DFT-PBEsol gives KHgF [No. 129] an E_f of -1.71 eV atom⁻¹. SOGGA11 predicts that Si3Ge [No. 12] has an E_f of 0.02 eV atom⁻¹. DFT-PBEsol gives ZrVIr [No. 74] an E_f of -0.68 eV atom⁻¹. DFT-PBEsol gives RbZn4P3 [No. 166] an E_f of -0.28 eV atom⁻¹. DFT-PBEsol gives Ba2P2O7 [C2/m] an E_f of -2.77 eV atom⁻¹. revTPSS gives LaCuSn3 [I4mm] an E_f of -0.44 eV atom⁻¹. WC predicts that TiSi3C4 [No. 38] (remark: doubtful: it includes the strain energy of another functional's geometry) has an E_f of -0.12 eV atom⁻¹. SevenNet-0 (machine-learned potential) gives Sn4GeSeTe4 [No. 160] an E_f of -0.29 eV atom⁻¹. hybrid DFT (HSE06) gives HfZrCN [No. 51] (remark: doubtful: it includes the strain energy of another functional's geometry) an E_f of -1.30 eV atom⁻¹. r²SCAN+rVV10+SOC predicts that orthorhombic caesium tin bromide [No. 62] has an E_f of -1.55 eV atom⁻¹. PET-MAD-S 1.6 (machine-learned potential) gives Mg2AgZn3 [No. 166] an E_f of -0.20 eV atom⁻¹. DFT (r2SCAN) predicts that TaIrCu4 [F-43m] has an E_f of -0.17 eV atom⁻¹. DFT (r2SCAN) predicts that In7N2P5 [No. 160] has an E_f of -0.15 eV atom⁻¹. optB88-vdW gives Ru4CoAl5 [No. 123] an E_f of -0.64 eV atom⁻¹. SG4 predicts that BaBi [No. 187] has an E_f of -0.84 eV atom⁻¹. hybrid DFT (HSE06) predicts that YAu5 [P4/mmm] has an E_f of -0.40 eV atom⁻¹. DFT-PBEsol gives GaAlB2P4 [No. 38] an E_f of -0.23 eV atom⁻¹. DFT (r2SCAN) predicts that Pt2S3Te [No. 156] (remark: doubtful: it includes the strain energy of another functional's geometry) has an E_f of -0.38 eV atom⁻¹. DFT (r2SCAN) gives Hf3S2Se2Te2 [No. 156] (remark: doubtful: it includes the strain energy of another functional's geometry) an E_f of -1.45 eV atom⁻¹. DFT (r2SCAN) predicts that ScZrSnN [No. 164] has an E_f of -1.33 eV atom⁻¹. Experimentally, Pt3Al (P4/mbm) has a formation enthalpy of -280 kJ/mol, or -0.7255 eV/atom (quoted from the de Boer 1988 and Pretorius 1991 compilations). vdW-DF2 gives Pt3Al [No. 221] an E_f of -0.65 eV atom⁻¹. PET-MAD-S 1.6 (machine-learned potential) gives TaInSe2 [No. 187] an E_f of -0.74 eV atom⁻¹. TPSS gives Pd2InAl [No. 123] an E_f of -0.71 eV atom⁻¹. rSCAN gives Hf2PdAu [No. 225] (remark: doubtful: it includes the strain energy of another functional's geometry) an E_f of -0.51 eV atom⁻¹.